crystal & symmetry & method & result & lab value \\
\hline
rhombohedral BaGe3Te4 & R-3m, no. 166 & r2SCAN+rVV10 & ΔH_f -0.45 eV per atom & - \\
rhombohedral KNbO3 & R3m & r2SCAN+rVV10 & volume 12.9 Å3/atom & KNbO3 (P4mm): volume 12.98 Å³/atom (diffraction) \\